Calculated properties

Within DFT-r2SCAN, gallium monophosphide (GaP) [P6_422] is found to have an average volume per atom of 18.4 Å^3/atom. When GaP (F-43m) is measured, the volume is 20.24 Å³/atom (diffraction).